Calculated properties

DFT-LDA gives an In2GaAl2As5(11-20) slab (space group R3m) (6.2-Å-thick slab) (remark: doubtful: it includes the strain energy of another functional's geometry) a surface energy of 0.79 J/m².

DFT (PBEsol) gives SrPbHfTiO6 (space group Pmm2) (remark: doubtful: the cell and its end members may not have kept one structure) an energy of mixing from Pb2HfTiO6 and Sr2HfTiO6 in the P4mm structure of 1.879 meV/atom.

rev-vdW-DF2 predicts that a two-dimensional crystal of WMoO6 (space group Amm2) (2-layer slab) (remark: doubtful) has a work function of 8.14 eV.

MACE-MPA-0 (machine-learned potential) gives InGaSc2O6 (space group R3) an elastic constant C44 of 70.76 GPa, a highest zone-centre vibration of the computed cell of 617.2 cm⁻¹, a Poisson's ratio (Hill average) of 0.309, a longitudinal speed of sound in a polycrystal of 7.109 km/s, a transverse speed of sound in a polycrystal of 3.734 km/s and an elastic Debye temperature of 545.9 K.

r²SCAN+D3(BJ) predicts that the (111) surface of Ca2Si (space group Fm-3m) (16.6 Å film) has an ionization potential of 2.88 eV.

DFT (PBEsol) gives a TiGeSi(001) slab (space group C2/c) (8.6-Å-thick slab) a surface energy of 1.92 J/m².

Experimentally, Pt (Fm-3m) has a band gap of 0 eV (a metal, no gap). RPBE+SOC predicts that face-centered cubic platinum has a computed band gap of 0.00 eV.

DFT (PBEsol) predicts that CoNiCu (space group I4mm) has a lattice constant a of 2.465 Å, a lattice constant c of 10.57 Å, a density of 9.365 g/cm³, a mean distance to the nearest neighbour of 2.428 Å and a shortest distance between two atoms of 2.410 Å.

r²SCAN+rVV10 gives iron replacing cobalt (Fe_Co) in YCoGa5 (space group P4/mmm) (substituted fraction x = 1/4) a density of states within about 0.4 eV of the Fermi level of 0.306 states/eV per atom.

DFT (PBE) gives LaY (space group P6_3/mmc) a volume of 35.0 Å³ per atom.

DFT (PBEsol) gives TiMoSi4 (space group F222) (remark: doubtful: it includes the strain energy of another functional's geometry) an energy of formation of -0.62 eV per atom.

PBE+D3(BJ) gives a two-dimensional crystal of Hf2ZrS2Se4 (space group Cm) (2-layer slab) an ionization potential of 5.62 eV.

DFT (PBEsol) gives zinc replacing gold (Zn_Au) (next to 8 Au and 4 Pt) in PtAu (space group P4/mmm) (substituted fraction x = 1/12) (remark: doubtful) a substitution energy of -0.92 eV.

r2SCAN meta-GGA gives a TaNbCN(010) slab (space group Cm) (9.0-Å-thick slab) (remark: doubtful: it includes the strain energy of another functional's geometry) a surface energy of 2.86 J/m².

DFT (PBE) predicts that the (110) surface of SiSe2 (space group I-42d) (12.1 Å film) has a surface energy of 0.45 J/m².

DFT (PBE) predicts that a Mn3Ir(0001) slab (space group P6_3/mmc) (6.1-Å-thick slab) (remark: doubtful) has a mean distance to the nearest neighbour of 2.425 Å, a distance between the film's outermost nuclei of 3.966 Å and a shortest distance between two atoms of 2.392 Å.

LDA (VWN) predicts that the (311) surface of Nb (space group Im-3m) (5.5 Å film) has a density of states within about 0.2 eV of the Fermi level of 1.452 states/eV per atom.

Experiment gives Au (Fm-3m) a volume of 16.96 Å³/atom (diffraction). DFT (PBEsol) gives Au (space group Fm-3m) a volume of 17.0 Å³ per atom.

DFT (PBEsol) gives a disilicon dinitride oxide(010) slab (space group Cmc2_1) (8.3-Å-thick slab) a mean distance to the nearest neighbour of 1.649 Å, a distance between the film's outermost nuclei of 6.973 Å and a shortest distance between two atoms of 1.611 Å.

MACE-MPA-0 (machine-learned potential) predicts that Cl substituting for C in rock-salt HfC (space group Fm-3m) (1 in 16) has a substitution energy of 1.32 eV.

PET-MAD-S 1.6 (machine-learned potential) gives a neutral aluminum monovacancy (V_Al) in CsCl-type cobalt monoaluminide (in the aluminum-rich limit, using a cell of 32 atoms) a defect formation energy of 3.33 eV.

PET-OMAD-S+D3(BJ) (machine-learned potential) gives a two-dimensional crystal of In3Se2S (space group Cm) (1L) a cleavage energy of 0.49 J/m².

DFT-LDA predicts that a neutral aluminum monovacancy (V_Al) (site 3 of 4) in a sheet of Al8Te4SeS3 (calculated in a cell of 32 atoms) (remark: doubtful) has a work function of 5.08 eV.

DFT (PBEsol) predicts that an AlIn5As6(010) slab (space group Cm) (6.4-Å-thick slab) has a surface energy of 0.60 J/m².

DFT (PBEsol) gives a TaWN2(11-20) slab (space group P3m1) (6.1-Å-thick slab) a work function of 3.91 eV.

DFT (PBE) gives Hf5NbC6 (space group C2/m) a volume of 12.3 Å³ per atom.

DFT-LDA predicts that a two-dimensional crystal of hexagonal graphite (carbon) (1L) has a cleavage energy of 0.15 J/m².

DFT (PBE) gives aluminum replacing silicon (Al_Si) (site 4 of 6) in Sn2Ge3Si3 (space group P1) (substituted fraction x = 1/12) a density of states within about 0.4 eV of the Fermi level of 0.117 states/eV per atom.

DFT (PBE) predicts that iron replacing nickel (Fe_Ni) in nickelous oxide (space group I4/mmm) (biaxial ε∥ = +2.4% on (001), 25% Fe) (remark: not the ground state) has a spin polarisation near the Fermi level of -61.93 %.

DFT (PBEsol) predicts that a neutral Cl vacancy in Cs2CoNiCl6 (space group P-3m1) (30-atom cell) has a net spin moment of the cell of 14 μB and a largest spin moment on one atom of 2.477 μB.

r2SCAN meta-GGA gives SnGeO4 (space group P-42_1m) a computed band gap of 1.64 eV.

HSE06 hybrid DFT gives niobium replacing hafnium (Nb_Hf) in lithium metahafnate (space group C2/m) (16.7% Nb-doped) a computed widest gap near the Fermi level of 3.548 eV and a computed gap between filled and empty levels of 1.696 eV.